At the revPBE+D3 level, spinel cadmium ferrite shows a mean atomic volume of 12 Å^3/atom.
According to r2SCAN, gallium arsenide (GaAs) has a mean atomic volume of 23 Å^3/atom. In experiments on GaAs (F-43m), the volume is 22.59 Å³/atom (diffraction).
At the HSE06+D3 level, TlHgCl₃ [Pnma] (remark: D3 may have made this false) shows a mean atomic volume of 28 Å^3/atom.
According to PBEsol, Er₃Al₅O₁₂ garnet has a mean atomic volume of 11 Å^3/atom. Experiment gives it a volume of 10.72 Å³/atom (102 K, diffraction).
According to MS2, cubic spinel cadmium chromite has a mean atomic volume of 11 Å^3/atom. As measured, CdCr2O4 (Fd-3m) has a volume of 11.34 Å³/atom (diffraction).
According to r2SCAN, Pb4(BO3)2(SO4) [P21/c] has a mean atomic volume of 15 Å^3/atom. As measured, it has a volume of 14.55 Å³/atom (294 K, diffraction).
At the PBEsol, at 300 K with vibrations, on the crystal relaxed again in that level, CeCu₂Si₂ [I4/mmm] shows a mean atomic volume of 16 Å^3/atom. Measurements on it find a volume of 16.59 Å³/atom (198 K, diffraction).
At the PBE level, bismuth copper oxyselenide (BiCuOSe) [P4/nmm] shows a mean atomic volume of 18 Å^3/atom.
According to PBE, vysotskite (palladium sulfide) [P4₂/m] has a mean atomic volume of 18 Å^3/atom. Experiment gives it a volume of 17.08 Å³/atom (diffraction).
At the OFR2 level, Heusler Mn2VAl [Fm-3m] shows a mean atomic volume of 12 Å^3/atom.
According to AM05, α-sodium metavanadate has a mean atomic volume of 15 Å^3/atom. Measurements on NaVO3 (Cc) find a volume of 13.74 Å³/atom (diffraction).
According to LAK, perovskite barium stannate has a mean atomic volume of 15 Å^3/atom. As measured, it has a volume of 13.87 Å³/atom (diffraction).
At the rVV10 level, L10 TiRh shows a mean atomic volume of 15 Å^3/atom. Measurements on it find a volume of 14.95 Å³/atom (diffraction).
At the LDA level, gamma-silicon nitride [Fd3̄m] shows a mean atomic volume of 8 Å^3/atom. In experiments on Si3N4 (P63/m), the volume is 10.40 Å³/atom (295 K, diffraction).
At the r2SCAN+D3 level, Pb₂VO₂(SeO₃)₂Cl [P2₁] shows a mean atomic volume of 16 Å^3/atom. Experimentally, Pb2VO2(SeO3)2Cl (P21) has a volume of 15.75 Å³/atom (293 K, diffraction).
According to BLYP, PrPt [Pnma] has a mean atomic volume of 26 Å^3/atom.
According to optB88-vdW, cesium nitrate (CsNO₃) [P3₁] has a mean atomic volume of 17 Å^3/atom. In the lab, CsNO3 (P31) shows a volume of 17.70 Å³/atom (diffraction).
At the AFQMC level, perovskite KMgF3 [Pm-3m] (on the r2SCAN structure) (remark: in a supercell of 10 atoms, carried to the infinite crystal by the RPA) shows a mean atomic volume of 13 Å^3/atom. Measurements on KMgF3 (Pm-3m) find a volume of 12.70 Å³/atom (diffraction).
According to PBEsol, iron oxychloride (FeOCl) [Pmmn] has a mean atomic volume of 16 Å^3/atom. As measured, it has a volume of 16.47 Å³/atom (diffraction).
At the OFR2 level, calcium magnesium silicide (CaMgSi) [Pnma] shows a mean atomic volume of 22 Å^3/atom. As measured, it has a volume of 22.93 Å³/atom (296 K, diffraction).
At the RPBE level, Na2Ti3O7 [P21/m] shows a mean atomic volume of 13 Å^3/atom. In the lab, it shows a volume of 12.16 Å³/atom (diffraction).
According to LAK, Cs2CuCl4 [Pnma] has a mean atomic volume of 33 Å^3/atom. Experiment gives it a volume of 32.85 Å³/atom (diffraction).
At the r2SCAN level, rock-salt ytterbium monosulfide shows a mean atomic volume of 21 Å^3/atom. Experiment gives it a volume of 22.87 Å³/atom (diffraction).
According to PBE, cuprous chromite (CuCrO₂) [R3̄m] has a mean atomic volume of 11 Å^3/atom. When CuCrO2 (R-3m) is measured, the volume is 10.91 Å³/atom (diffraction).